{"compound": "Li8Pt4GaSb3", "space_group": "P-43m", "method": "DFT (r2SCAN)", "share of sunlight that a flat surface absorbs [%]": 31, "plasmonic quality −ε1/ε2 at 633 nm": 2.61, "reflectance at 633 nm [%]": 80, "transmittance of daylight through a film 10 nm thick [%]": 72, "contrast of the reflectance between polarisations at 633 nm [points]": 0, "ratio of the second-greatest to the greatest of the three principal plasma energies": 1}
{"compound": "Ba-Pt-Bi compound BaPtBi", "space_group": "P-6m2", "method": "r2SCAN+rVV10", "width of the clear window above the lowest plasmon [eV]": 0.00, "width of the hyperbolic range of photon energy [eV]": 0.00, "chroma C*": 15, "lightness L*": 73, "redness a*": -3, "yellowness b*": 14}
{"compound": "NH4GeH2Cl", "space_group": "P-1", "method": "r2SCAN+rVV10", "energy of formation [eV/atom]": -0.41}
{"compound": "SrY4As4", "space_group": "I4/mmm", "method": "r2SCAN+rVV10", "net moment [μB/atom]": 0.06}
{"compound": "KBH4", "space_group": "R3m", "method": "DFT (r2SCAN)", "static permittivity": 3.7}
{"compound": "Zn2GeSiAs4", "space_group": "I-4", "method": "r2SCAN+rVV10", "energy of formation [eV/atom]": -0.24}
{"compound": "Li2ZrTeO6", "space_group": "R3", "method": "hybrid DFT (HSE06)", "volume [Å³/atom]": 10.7, "experiment": "volume 10.69 Å³/atom (diffraction)"}
{"compound": "KInCl4 (potassium indium chloride)", "space_group": "I41/a", "system": "gap: HSE06", "method": "the Bethe-Salpeter equation (on r2SCAN's bands, from HSE06's gap)", "photon energy of the first bright exciton (counted from HSE06's gap) [eV]": 3.53}
{"compound": "Li2AuGe (lithium gold germanide)", "space_group": "F-43m", "method": "DFT (r2SCAN)", "net moment [μB/atom]": 0.00}
{"compound": "KSbTe2", "space_group": "P63/mmc", "method": "DFT (r2SCAN)", "electronic permittivity": 11.79}
{"compound": "α-Zn3V2O8", "method": "DFT (r2SCAN)", "energy of formation [eV/atom]": -2.15}
{"compound": "Cd3Se2Br2", "space_group": "P-4m2", "method": "hybrid DFT (HSE06)", "calculated least direct gap [eV]": 2.28}
{"compound": "ErBiO3", "space_group": "R3c", "method": "DFT (r2SCAN)", "volume [Å³/atom]": 15.5}
{"compound": "PdSiS3", "space_group": "Pmma", "method": "hybrid DFT (HSE06)", "calculated least direct gap [eV]": 2.54, "density [g/cm³]": 2.96}
{"compound": "CsIn(OH)4", "space_group": "C2", "method": "DFT (r2SCAN)", "density [g/cm³]": 4.32, "energy above competing phases [meV/atom]": 37, "cohesive energy [eV/atom]": 3.75}
{"compound": "vacancy-ordered double perovskite Cs2PtBr6", "method": "r2SCAN+rVV10", "calculated band gap [eV]": 1.46, "experiment": "optical gap 1.88 eV (powder)"}
{"compound": "Hg2HfCl6 (mercury hafnium chloride)", "space_group": "P312", "method": "r2SCAN+rVV10", "density [g/cm³]": 4.55, "energy above competing phases [meV/atom]": 81, "cohesive energy [eV/atom]": 3.23}
{"compound": "K11Na10Cl21", "space_group": "Imm2", "method": "r2SCAN+rVV10", "net moment [μB/atom]": 0.00}
{"compound": "MgGaGe (magnesium gallium germanide)", "space_group": "P-62m", "method": "DFT (r2SCAN)", "density [g/cm³]": 4.85, "cohesive energy [eV/atom]": 2.84, "states at Fermi level [per eV per atom]": 0.39}
{"compound": "Sr2IrH6 (strontium iridium hydride)", "space_group": "Fm-3m", "method": "DFT (r2SCAN)", "plasma energy in r2SCAN [eV]": 2.89, "resistivity at 300 K of a square wire 8 nm wide in r2SCAN [μΩ cm]": 49.2, "phonon-limited resistivity at 77 K by Ziman's formula in r2SCAN [μΩ cm]": 3.61, "rise of the phonon-limited resistivity with temperature at 300 K in r2SCAN [% per K]": 0.42, "Drude lifetime of the electrons at 300 K in r2SCAN [fs]": 27.4, "ratio of the highest to the lowest resistivity by direction in r2SCAN": 1}
{"compound": "Ge2N3H", "space_group": "Cmc21", "method": "r2SCAN+rVV10", "volume [Å³/atom]": 11.4}
{"compound": "Na6Nb3SbO4(PO4)6", "space_group": "P1", "method": "DFT (r2SCAN)", "energy above competing phases [meV/atom]": 43, "cohesive energy [eV/atom]": 5.35}
{"compound": "GaPO4", "space_group": "I-4", "method": "a calculation of effective masses (r2SCAN on HSE06's structure, without spin-orbit coupling)", "mean hole mass [mₑ]": 13.20, "density-of-states mass of the electrons [mₑ]": 0.56, "electron mass in the lightest direction [mₑ]": 0.54, "electron mass in the heaviest direction [mₑ]": 0.58, "electrons' distance to the next band at their edge [eV]": 3.90, "density-of-states mass of the holes [mₑ]": 22.31}
{"compound": "MgH2", "space_group": "R3", "method": "DFT (r2SCAN)", "remark": "without LO-TO splitting", "top optical phonon [cm-1]": 1496}